Calculations on CsO6PrTe2 (space group P-3m1, no. 164) with r2SCAN+rVV10 (remark: 4f moments left out) yield a net magnetic moment μ of 0.00 Bohr magnetons per atom.
Calculations on MnNiAs (manganese nickel arsenide) (space group Pnma, no. 62) with r2SCAN yield a net magnetic moment μ of 1.33 Bohr magnetons per atom.
Calculations on Cs2ZrSe3 (cesium zirconium selenide) (space group Cmcm, no. 63) with r2SCAN+rVV10 yield a net magnetic moment μ of 0.00 Bohr magnetons per atom.
Calculations on Sc2Co intermetallic (space group I4/mcm, no. 140) with r2SCAN yield a net magnetic moment μ of 0.00 Bohr magnetons per atom.
Calculations on Ga3O14Pb3Si2Ta (space group P321, no. 150) with r2SCAN yield a net magnetic moment μ of 0.00 Bohr magnetons per atom.
Calculations on InGaAl2O6 (indium gallium aluminum oxide) (space group C2/c, no. 15) with r2SCAN yield a net magnetic moment μ of 0.00 Bohr magnetons per atom.
With r2SCAN, we obtain for orthorhombic O3TiY a net magnetic moment μ of 0.20 Bohr magnetons per atom. Experiment gives it a saturation moment per atom of 0.168 μB (orthorhombic GdFeO3-type perovskite, single crystal, 5 K, SQUID magnetometry).
Calculations on Zr3Fe4Sn4 intermetallic (space group Pnma, no. 62) with r2SCAN yield a net magnetic moment μ of 0.00 Bohr magnetons per atom.
Calculations on NaLi2Bi intermetallic (space group Fm-3m, no. 225) with r2SCAN yield a net magnetic moment μ of 0.00 Bohr magnetons per atom.
Calculations on pyrostilpnite silver thioantimonite with HSE06 yield a net magnetic moment μ of 0.00 Bohr magnetons per atom.
Calculations on La4AuIn12 intermetallic (space group Im-3m, no. 229) with r2SCAN yield a net magnetic moment μ of 0.00 Bohr magnetons per atom.
Calculations on CaFeAl4 intermetallic (space group Pmma, no. 51) with r2SCAN yield a net magnetic moment μ of 0.00 Bohr magnetons per atom.
With r2SCAN+rVV10, we obtain for As4SiTe8 (space group F-43m, no. 216) a net magnetic moment μ of 0.00 Bohr magnetons per atom.
Calculations on La3Ni2Ge2 (space group Immm) with PBEsol yield a net magnetic moment μ of 0.00 Bohr magnetons per atom.
Calculations on Co3Ga2Ge (cobalt gallium germanide) (space group Cmmm, no. 65) with r2SCAN yield a net magnetic moment μ of 0.32 Bohr magnetons per atom.
Calculations on H4O6P2Sr (space group P-1, no. 2) with HSE06+D3 yield a net magnetic moment μ of 0.00 Bohr magnetons per atom.